| Compound | Space group | experiment | Method | Mean atomic volume [Å³/atom] |
|---|---|---|---|---|
| Na2GeS3 | Cc | - | r2SCAN+rVV10 | 22.6 |
| LiAlO2 | P63mc | LiAlO2 (P41212): volume = 10.52 Å³/atom (diffraction) | DFT-r2SCAN | 8.1 |
| Zr15O2 | P-31m, no. 162 | - | DFT-r2SCAN | 20.9 |
| SnRhTa | P-62c, no. 190 | - | DFT-r2SCAN | 17.5 |
| Cu2GeTe3 | Cc, no. 9 | - | DFT-r2SCAN | 26.8 |
| Si2O3ClF | P3, no. 143 | - | optB86b-vdW | 19.0 |
| Bi3Na7O10 | C2/m, no. 12 | - | r2SCAN+D3 | 13.2 |
| B1 YAs | - | volume = 24.21 Å³/atom (diffraction) | DFT-HSE06 | 24.6 |
| Ag2Na | Fd-3m, no. 227 | volume = 20.72 Å³/atom (diffraction) | DFT-PBE | 21.5 |
| Bi2LuLi3 | I-42d, no. 122 | - | DFT-r2SCAN | 27.1 |
| MnLi2KF6 | P-3, no. 147 | - | r2SCAN+U | 11.5 |
| Ni-diopside (NiCaSi2O6) | - | volume = 10.89 Å³/atom (diffraction) | r2SCAN+U | 10.9 |